At the DFT (PBEsol) level, SrLaGa8 in C2/m shows a V/N of 20.5 A^3/atom.
According to PBEsol+DMFT, Nb3 S2 Te4 in P3m1 has a largest local d moment surviving at long times in the paramagnet of 0.296 μ_B, a max. instantaneous d moment of 1.756 μ_B and a quasiparticle mass enhancement 1/Z of 1.146.
According to SG4, C₃H₉ISn in P2₁/m (remark: doubtful: it includes the strain energy of another functional's geometry) has a heat of formation of -0.15 eV per atom.
According to HSE06 hybrid DFT, lead mercury zinc sulfide (PbHg₂ZnS₄) in R3m has a lattice parameter along the a axis of 4.114 Å, a cell parameter along the c axis of 43.25 Å, a calculated density of 6.302 g/cm³ and an average nearest-neighbor distance ⟨dNN⟩ of 2.526 Å.
According to DFT (PBEsol), Ge1 Sr1 Te2 in P4/mmm (remark: doubtful) has a direction-averaged hole mass mh (harmonic mean) of 0.138 m_e.
Experiment gives unstrained Te (P3121) a volume of 33.99 Å³/atom (diffraction). At the HSE06 hybrid DFT level, Te in P3121 (+1.2% uniaxial strain along [0001]) shows a V/N of 36.1 A^3/atom.
According to DFT (PBEsol), D022 titanium trialuminide has a near-Fermi-level density of states (DOS, window half-width ≈ 0.2 eV) of 0.440 states/eV per atom and an average Fermi velocity of 4.595 10⁵ m/s.
At the SCAN level, gold silicide (Au₂Si) in Fm3̄m shows a computed energy band gap of 0.00 eV.
At the HSE06 hybrid DFT level, Sr4NbSb3O14 in Cm (-2% biaxial strain in the (001) plane) shows a computed direct band gap of 2.611 eV.
At the MACE-MPA-0 (machine-learned potential) level, intermetallic MnCo₃Pd in Imm2 shows a V/N of 12.3 A^3/atom.
According to DFT-LDA, Al5 As3 Se3 in Pmm2 has a computed direct band gap of 1.216 eV.
According to r2SCAN meta-GGA, sodium gold gallium fluoride (Na₂AuGaF₆) in C2/m (ε_biax = +0.5% in the (100) plane) has an average electron effective mass of 0.87 m_e.
Measurements on Sr2ZnWO6 (Fm-3m) find a volume of 12.59 Å³/atom (diffraction). According to DFT (PBEsol), Sr2ZnWO6 in I4/m has a V/N of 12.4 A^3/atom.
At the HSEsol level, Ce2 Li2 O2 S1 Te1 in Imma shows a net spin moment of 0.25 μB per atom.
According to HSE06 hybrid DFT, strontium tantalum oxide (SrTa₇O₉) in P4/mmm has a V/N of 12.6 A^3/atom.
At the PBEsol+DMFT level, trimanganese silicide in Fm3̄m (uniaxial [111] strain of +1%, laterally clamped) shows a largest local d moment surviving at long times in the paramagnet of 2.267 μ_B and a max. instantaneous d moment of 2.730 μ_B.
According to HSE06 hybrid DFT, intermetallic Ru₇Co in Fm3̄m (under biaxial strain of +1.6% in the (001) plane, other dimensions fixed) has a near-Fermi-level density of states (DOS, window half-width ≈ 0.2 eV) of 0.825 states/eV per atom, an E_strain of 15.92 meV per atom and an average in-plane stress (σxx + σyy)/2 (tensile > 0) of 11.73 GPa.
Experimentally, ZnGeAs2 (I-42d) has a volume of 22.40 Å³/atom (diffraction). At the PET-OMat-S (machine-learned potential) level, chalcopyrite ZnGeAs2 in I-42d shows a V/N of 23.6 A^3/atom.
According to r2SCAN meta-GGA, chromium bismuth sulfide (CrBiS₂) in R3̄m has a V/N of 21.9 A^3/atom.
According to OFR2, intermetallic Sc₃VRu₄ in R3̄m (ε_biax = +0.75% in the (0001) plane) has a near-Fermi-level density of states (DOS, window half-width ≈ 0.2 eV) of 0.596 states/eV per atom.
When KZnF3 (Pm-3m) is measured, the volume is 13.29 Å³/atom (diffraction). At the rSCAN level, perovskite potassium zinc fluoride in Pm3̄m shows a V/N of 13.2 A^3/atom.
At the HSE06 hybrid DFT level, Bi2 Mg1 Mn4 Pd8 Zn1 in C2/m shows a heat of formation of -0.64 eV per atom.
At the HSE06 hybrid DFT level, barium aluminum gallium oxide (BaAl₂Ga₂O₇) in P6₃/m (6 GPa) shows a lattice parameter along the a axis of 4.955 Å, a cell parameter along the c axis of 13.30 Å, a calculated density of 5.199 g/cm³, an average nearest-neighbor distance ⟨dNN⟩ of 1.867 Å, a minimum distance from Ba to its nearest neighbors of 2.741 Å and a longest Ba bond length in the first coordination shell of 2.861 Å.
At the DFT (PBEsol) level, barium tungsten arsenide (BaWAs₃) in C2/m shows a near-Fermi-level density of states (DOS, window half-width ≈ 0.2 eV) of 0.425 states/eV per atom.